Simulation summary

With r2SCAN, we obtain for SrAl$_4$S$_7$ (C2/c) a volume per atom of 24.4 Å³/atom. With HSE06, we obtain for LaGe (P21/m) a volume per atom of 26.9 Å³/atom. In experiments on LaGe (Cmcm), the volume is 26.46 Å³/atom (diffraction). Calculations on CdGa$_2$SnAs$_4$ (I$\bar{4}$2m) with PET-MAD-S 1.6 (machine-learned potential) yield a volume per atom of 25.5 Å³/atom. Calculations on Ba2ScTaO6 (P4/mmm) with r2SCAN yield a volume per atom of 14.0 Å³/atom. With LDA, we obtain for Si$_3$As$_4$ (Fd$\bar{3}$m) a volume per atom of 19.4 Å³/atom. Calculations on Nb$_3$CuAu$_2$Zn$_6$ (Cmmm) (-3.6% uniaxial strain along [010]) with CHGNet 0.3.0 (machine-learned potential) yield a volume per atom of 15.7 Å³/atom. Calculations on BaMnFeP$_2$ (I$\bar{4}$m2) with PET-OMat-S (machine-learned potential) yield a volume per atom of 18.5 Å³/atom. Calculations on ordered AgCl$_{0.75}$Br$_{0.25}$ (Pm$\bar{3}$m) with r2SCAN yield a volume per atom of 22.1 Å³/atom. With PBEsol, we obtain for fluorite cadmium difluoride (Fm$\bar{3}$m) (-0.75% uniaxial strain along [111]) a volume per atom of 12.9 Å³/atom. In the lab, unstrained CdF2 (Fm-3m) shows a volume of 13.03 Å³/atom (diffraction). Calculations on Cr3Ge (Pm-3n) (-3% biaxial strain in the (111) plane) with r2SCAN yield a volume per atom of 11.3 Å³/atom. Calculations on Zr$_2$NbN (P6$_3$/mmc) with r²SCAN+D3(BJ)-ATM yield a volume per atom of 16.7 Å³/atom. With PET-OMat-S (machine-learned potential), we obtain for Ba$_4$PI$_4$Br (C2/m) (-1.6% biaxial strain in the (100) plane) a volume per atom of 46.9 Å³/atom. Calculations on Au$_2$AgIn$_2$Sn (P$\bar{4}$m2) (-1.5% biaxial strain in the (001) plane) with HSE12s yield a volume per atom of 23.2 Å³/atom. With HSE06, we obtain for ordered In$_{0.25}$Ga$_{0.75}$P$_{0.5}$Sb$_{0.5}$ (P$\bar{4}$m2) a volume per atom of 25.8 Å³/atom. With PBEsol, we obtain for ordered Ga$_{0.25}$Al$_{1.75}$NSb (R3m) a volume per atom of 16.9 Å³/atom. With HSE06, we obtain for W$_2$Ta$_2$C$_3$ (C2/m) a volume per atom of 11.6 Å³/atom.